Calculated properties

r2SCAN+rVV10 predicts that aluminium monoselenide (R3m) has a calculated band gap of 1.5 eV.
DFT-r2SCAN gives the (100) surface of Mn6Ni16P7 (Fm-3m) a WF of 5.1 eV.
r2SCAN+U gives V3O6(AsO4) (P-4) a formation energy of -2.1 eV atom⁻¹.
DFT-r2SCAN predicts that the (100) surface of MgAl2O4 spinel (Fd-3m) has a surface energy σ of 1.4 J/m^2. Measurements on MgAl2O4 (spinel, Fd-3m) find a mean surface energy of 1.8 J/m² (surface enthalpy, derived indirectly, oxide melt solution calorimetry).
r2SCAN+U+rVV10 gives Mn3(SeO3)4 (P-1) a B0 of 29 GPa.
DFT-HSE06 gives Sb3O4F (P2/c) a calculated band gap of 3.6 eV.
vdW-DF3-opt2 gives tungsten sulfide selenide (P-3m1) a calculated band gap of 0.8 eV. Experimentally, WSeS (P3m1) has an optical gap of 1.9 eV (film, 1 layer, 0 K, photoluminescence).
diffusion Monte Carlo on cohesion (with LDA's fixed nodes, against r2SCAN+rVV10) gives YSb3S6 (P21/m) a cohesive energy correction ΔE_coh from diffusion quantum Monte Carlo of -0.19 eV atom⁻¹.
DFT-r2SCAN predicts that RhAg8 (I4/mmm) has a B0 of 115 GPa.
DFT-HSE06 predicts that Li2CuW2O8 (lithium copper tungsten oxide) (P-1) has a formation energy of -2.0 eV atom⁻¹.
DFT-HSE06 predicts that Ba8As5H (I-4) has a calculated smallest direct gap of 1.90 eV.
DFT-r2SCAN gives Ti5S4 (titanium sulfide) (I4/m) a formation energy of -1.4 eV atom⁻¹.
DFT-r2SCAN predicts that orthorhombic barium plutonate has a formation energy of -3.3 eV atom⁻¹. Experiment gives it a formation enthalpy of -1661 kJ/mol (a second-law value, by Knudsen-cell mass spectrometry).
r2SCAN+rVV10 predicts that ordered CdTe0.8Se0.2 (P3m1) has an average volume per atom of 33 Å³ per atom.
DFT-HSE06 predicts that Ba2SeO5 (I4mm) has a calculated smallest direct gap of 3.86 eV.
HISS gives PbSb2O6-type SrSb2O6 (P-31m) a calculated bandgap energy Eg from HISS of 5.81 eV and a calculated HISS minimum direct gap minus fundamental gap of 0.18 eV. Experiment gives it a band gap of 5.0 eV (powder, optical).
DFT-r2SCAN gives SrMg3GeN4 (Cm) a net magnetic moment μ of 0.0 μB/atom.
r2SCAN+DMFT at 600 K with no U on the anions, paramagnetic predicts that Bi3Ir3O11 (Pn-3) (double counting: following, bands: r2scan, kelvin: 600) has a DMFT-calculated electronic gap of the paramagnet of 0.0 eV, a m*/m_band (DMFT) of 1.15, a max. long-lived local moment mz (DMFT, PM phase) of 0.17 Bohr magnetons and a largest unscreened (instantaneous) local moment along one axis within DMFT of 1.34 Bohr magnetons.
DFT-r2SCAN predicts that Ca6FeSb2 (calcium iron antimonide) (P-62m) has a formation energy of -0.5 eV atom⁻¹.
DFT-r2SCAN predicts that Sc4ZnS2 (scandium zinc sulfide) (Cmcm) has a B0 of 88 GPa.
DFT-HSE06 predicts that Ba4Y2Fe2O11 (barium yttrium iron oxide) (Pmc2_1) has a highest magnetic moment on any atom of 3.16 Bohr magnetons, a μ_0M_s of 0.00 T and an energy change from FM to the most stable non-FM ordering of -2 meV per magnetic atom.
DFT-r2SCAN gives Ti2MnFe3 (P63/mmc) a B0 of 124 GPa.
r2SCAN+rVV10 predicts that La4AsTe3 (Cmmm) has an average volume per atom of 33 Å³ per atom.
DFT-r2SCAN predicts that the (01-12) facet of delafossite silver indium oxide has a VBM depth below vacuum of 5.5 eV.
DFT-r2SCAN gives Fe9ZnGe2 (I4/mmm) an average volume per atom of 12 Å³ per atom.
DFT-r2SCAN gives Cu2Al2Te3S (C2) a formation energy of -0.5 eV atom⁻¹.
r2SCAN+rVV10 predicts that the Tl-In-Bi compound TlIn3Bi4 (P-43m) (non-spin-polarized) has a formation energy of 0.0 eV atom⁻¹.
DD-RSH-CAM with spin-orbit coupling gives ZnAl2GeN4 (I-42m) a calculated DD-RSH-CAM direct–fundamental gap difference Eg,dir − Eg of 0.00 eV.
DFT-r2SCAN gives zinc indate (Imma) a calculated smallest direct gap of 0.96 eV.
DFT-r2SCAN predicts that the (11-20) surface of AlGeP (P3m1) has a VBM depth below vacuum of 5.2 eV.
DFT-r2SCAN predicts that Sc2TeS2 (Fddd) has a calculated band gap of 0.2 eV.
DFT-r2SCAN predicts that the (110) facet of LiCuIn2Se4 (lithium copper indium selenide) (I-4) has a surface energy σ of 0.8 J/m^2.